HSE06 predicts that aluminum oxychloride (AlOCl) in Pmmn has a ΔE_f of -2.48 eV/atom. Experimentally, it has a formation enthalpy of -794.8 kJ/mol, or -2.746 eV/atom (powder, 298 K, solution calorimetry).